First-principles data

reidite (ZrSiO4) (I41/a), +2.4% biaxial strain in the (001) plane / HSE06 (remark: without LO-TO splitting) / highest-frequency Γ mode without LO–TO splitting 851 cm^-1; vs experiment: unstrained ZrSiO4 (I41/a): highest zone-centre phonon 887 cm⁻¹ (298 K, Raman)
tetragonal ordered Mg₀.₅Cd₀.₂₅Zn₀.₂₅O (P4̄m2), [001] axis strained by +1%, remaining dimensions unchanged / PBEsol (remark: without LO-TO splitting) / highest-frequency Γ mode without LO–TO splitting 602 cm^-1
rhombohedral Br₆Li₂RbSb (R3̄), (0001) in-plane biaxial strain of -1.6% / HSE06 (remark: without LO-TO splitting) / highest-frequency Γ mode without LO–TO splitting 266 cm^-1
antiperovskite OSnSr₃, (001) in-plane biaxial strain of -2.4% / PBEsol (remark: without LO-TO splitting) / highest-frequency Γ mode without LO–TO splitting 289 cm^-1
Au2TiAl (Fm-3m), on the lattice of Zr2TiAl / PBEsol (remark: without LO-TO splitting) / highest-frequency Γ mode without LO–TO splitting 123 cm^-1
cubic CaF₂ (Fm3̄m), +1% [110] uniaxial strain / PBEsol (remark: without LO-TO splitting) / highest-frequency Γ mode without LO–TO splitting 320 cm^-1; vs experiment: unstrained CaF2 (fluorite, Fm-3m): highest zone-centre phonon 320 cm⁻¹ (Raman spectroscopy)
MgPd5 (Cmmm), +2.4% biaxial strain in the (001) plane, other dimensions held / HSE06 (remark: without LO-TO splitting) / highest-frequency Γ mode without LO–TO splitting 229 cm^-1
rhombohedral In₃O₂ (R3̄m) / HSE06 (remark: without LO-TO splitting) / highest-frequency Γ mode without LO–TO splitting 381 cm^-1
trigonal ordered Cs₁.₅Na₀.₅Mo₀.₅W₀.₅O₄ (P3m1), (0001) in-plane biaxial strain of -1% / r2SCAN (remark: without LO-TO splitting) / highest-frequency Γ mode without LO–TO splitting 941 cm^-1
tetragonal Pd₅Sn₇ (I4mm), -3% [100] uniaxial strain / r2SCAN (remark: without LO-TO splitting) / highest-frequency Γ mode without LO–TO splitting 203 cm^-1
rhombohedral ordered Cd₀.₇₅Mg₀.₂₅S₀.₂₅Te₀.₇₅ (R3m) / PBEsol (remark: without LO-TO splitting) / highest-frequency Γ mode without LO–TO splitting 281 cm^-1
antiperovskite Ca3SnO (Pm-3m) / PBEsol (remark: without LO-TO splitting) / highest-frequency Γ mode without LO–TO splitting 295 cm^-1